Simulation summary

At the r2SCAN meta-GGA level, RhSn2 (Cmce) (+1% uniaxial strain along [100]) shows a mean atomic volume of 20.6 Å³ per atom. In the lab, unstrained RhSn2 (I4/mcm) shows a volume of 19.37 Å³/atom (diffraction). At the r2SCAN meta-GGA level, Zr10NbW (P-1) shows a mean atomic volume of 22.1 Å³ per atom. At the TM level, simple cubic As shows a calculated bandgap of 0.00 eV. Experimentally, As (grey amorphous) has a band gap of 1.2 eV (300 K). At the optB86b-vdW level, UPdSn (P6₃/mmc) shows a density of states N(E) averaged over approximately EF ± 0.2 eV of 1.473 states/eV per atom, a spin polarisation in the vicinity of the Fermi level of 53.67 % and a maximum local spin moment of 2.558 μ_B. Experiment gives UPdSn (antiferromagnetic phase, P63mc) an ordered moment of 2 μB (for U). At the DFT (PBEsol) level, SrAg2GeS2Se2 (P1) (-2% biaxial strain in the (010) plane) shows a mean atomic volume of 23.0 Å³ per atom. According to r2SCAN meta-GGA, Mg3Pt3Cu2 (Immm) has a density of states N(E) averaged over approximately EF ± 0.2 eV of 0.353 states/eV per atom. According to MACE-MPA-0 (machine-learned potential), La2IrO5 (I4/m) (remark: without LO-TO splitting) has a highest phonon wavenumber at q = 0 (without LO–TO splitting) of 622 cm^-1. According to DFT (PBEsol), RhCu₇ (P6̄m2) (under 2.5 GPa pressure) has a mean atomic volume of 12.8 Å³ per atom. According to DFT-LDA, YCdAsO (P4/nmm) (with the lattice vectors of YZnAsO) has a directionally averaged hole effective mass (harmonic mean) of 0.279 m0. At the HSE06+BSE level, Mg2BiSbO6 (R-3) shows a binding energy of the lowest Q = 0 exciton of 0.617 eV, an E_opt (first bright exciton) of 3.682 eV, an absorption edge at α = 10 μm⁻¹ of 3.504 eV, a reflectivity at 589 nm of 15.29 % and an index of refraction n for 589 nm light of 2.284. According to DFT (PBEsol), CaWO₃ (Imma) has a mean atomic volume of 11.9 Å³ per atom. According to r2SCAN meta-GGA, NaGaP (C2/m) has a mean atomic volume of 21.2 Å³ per atom. According to SevenNet-l3i5 (machine-learned potential), Au₅Cd (P6̄2m) has a formation enthalpy of -0.10 eV per atom. At the DFT (PBEsol) level, Mg3Y2Co2 (C2/m) shows a mean atomic volume of 20.0 Å³ per atom. At the HSE06 hybrid DFT level, Sc₄N₂Te₃ (Pnma) shows a lattice parameter along the a axis of 6.821 Å, a lattice parameter b of 11.20 Å, a unit-cell parameter c of 10.61 Å, a mass density of 4.840 g/cm³, a ⟨dNN⟩ of 2.337 Å and a minimum distance from Sc to its nearest neighbors of 2.012 Å. According to rev-vdW-DF2, HfZrSn₂Se₂Te₆ (Pm) (with the lattice vectors of HfZrTi₂Se₂Te₆) has a ⟨dNN⟩ of 2.767 Å and a Sn-site bond length averaged over the 6 nearest neighbours of 2.873 Å. According to PET-MAD-S 1.6 (machine-learned potential), NiTl₂F₆ (P3̄m1) (with the lattice vectors of PdTl₂F₆) has an elastic constant C11 of 31.08 GPa, an elastic constant C12 of 20.28 GPa, an elastic constant C13 of 2.94 GPa, an elastic constant C33 of 28.30 GPa and an elastic constant C44 of 3.58 GPa. At the GW (G₀W₀@HSE06) level, C₂Cl₄N₃P (Cmcm) (under 4 GPa pressure) shows a calculated smallest valence-to-conduction band gap at the same k-point of 5.948 eV. According to HSE06 hybrid DFT, ordered Hf₀.₅Ti₂.₅C₂ (P3m1) (under 12 GPa pressure) has a density of states N(E) averaged over approximately EF ± 0.2 eV of 0.196 states/eV per atom. At the HSE06 hybrid DFT level, AlB3NP3 (Pm) shows a density of states N(E) averaged over approximately EF ± 0.2 eV of 0.027 states/eV per atom. At the HSE06 hybrid DFT level, CO₂ (P4₂/mnm) shows a calculated bandgap of 8.43 eV. According to MS1, LuAgCuAl (F4̄3m) has a density of states N(E) averaged over approximately EF ± 0.2 eV of 0.364 states/eV per atom and a mean Fermi speed of 6.931 10⁵ m/s. According to r²SCAN+D3(BJ), C₁₄N₂H₆SeS (P1) (under 4.5 GPa pressure) (remark: without LO-TO splitting) has a highest phonon wavenumber at q = 0 (without LO–TO splitting) of 3280 cm^-1. At the DFT (PBEsol) level, In₃Sb₂Te (P6₃/mmc) shows a formation enthalpy of -0.09 eV per atom. At the DD-r²SCANH level, NaB6C (Amm2) (+3% biaxial strain in the (001) plane, other dimensions held) (remark: doubtful: the k-points may have missed a band edge, or a crossing of bands) shows a calculated bandgap of 2.51 eV. At the HSE06 hybrid DFT level, CaSbO₃ (C2/m) shows an elastic-constant Debye temperature TD of 460.8 K. At the DFT (PBEsol) level, InAl₂As₃ (Imm2) (ε_[001] = +2%, uniaxial) (remark: without LO-TO splitting) shows a highest phonon wavenumber at q = 0 (without LO–TO splitting) of 348 cm^-1. At the r²SCAN+D3(BJ) level, LaAsO₃ (R3m) (remark: doubtful: it relaxed to a cell whose proportions differ from the given one's by over 8%) shows a formation enthalpy of -2.54 eV per atom. According to DFT (PBEsol), La₂NP (P4/nmm) has a lowest Γ-point phonon frequency excluding acoustic modes (imaginary reported as negative) of -101.2 cm^-1. According to EAM (force field), PtTi₄Al₅ (P4/m) (remark: doubtful: it relaxed to a cell whose proportions differ from the given one's by over 8%) has a mean atomic volume of 17.2 Å³ per atom. At the EAM (force field) level, FeNi₃Ag (Cmcm) shows a G_VRH of 34.35 GPa, a Young's modulus E in the Hill approximation of 94.09 GPa, a VRH Poisson's ratio of 0.370, a longitudinal acoustic velocity (polycrystalline average) of 4.311 km s⁻¹, an aggregate shear-wave velocity VS of 1.960 km s⁻¹ and an elastic-constant Debye temperature TD of 282.6 K. At the DFT (PBEsol) level, PbRhF₆ (R3̄) shows a density of states N(E) averaged over approximately EF ± 0.2 eV of 0.825 states/eV per atom, a spin polarisation in the vicinity of the Fermi level of -82.72 % and a maximum local spin moment of 0.629 μ_B.